We ran r2SCAN+U ΔSCF, scaled to measurement on AlYBr6 [P-1, No. 2] and found that its predicted lowest Ce³⁺ 4f → 5d excitation energy is 3.42 eV.

When Lu2OF4 [P42/m] is calculated with r2SCAN+U ΔSCF, scaled to measurement (remark: in a strongly distorted host), the predicted lowest Ce³⁺ 4f → 5d excitation energy is 3.89 eV.

We ran r2SCAN+U ΔSCF, scaled to measurement on Al2Y3B3O12 [Ia-3d, No. 230] and found that its predicted lowest Ce³⁺ 4f → 5d excitation energy is 1.27 eV.

When lanthanum oxybromide (LaOBr) [I4/mmm, No. 139] is calculated with PBEsol ΔSCF, scaled to measurement, the predicted lowest Ce³⁺ 4f → 5d excitation energy is 3.41 eV.

We ran r2SCAN+U ΔSCF, scaled to measurement on strontium lutetium oxide (SrLu2O4) [Pnma, No. 62] (site: Sr) and found that its predicted lowest Ce³⁺ 4f → 5d excitation energy is 2.98 eV.

We ran r2SCAN+U ΔSCF, scaled to measurement on Al2Sr2O5 [Ima2, No. 46] and found that its predicted lowest Ce³⁺ 4f → 5d excitation energy is 3.44 eV.

We ran PBEsol ΔSCF, scaled to measurement on ordered CsSr0.5Ca0.5I3 [P2_1/c, No. 14] and found that its predicted lowest Ce³⁺ 4f → 5d excitation energy is 3.46 eV.

When GdNaSi2N4 [I-4, No. 82] is calculated with r2SCAN+U ΔSCF, scaled to measurement, the predicted lowest Ce³⁺ 4f → 5d excitation energy is 2.96 eV.

We ran PBEsol ΔSCF, scaled to measurement on ScGdRb2O4 [P2/m, No. 10] and found that its predicted lowest Ce³⁺ 4f → 5d excitation energy is 2.09 eV.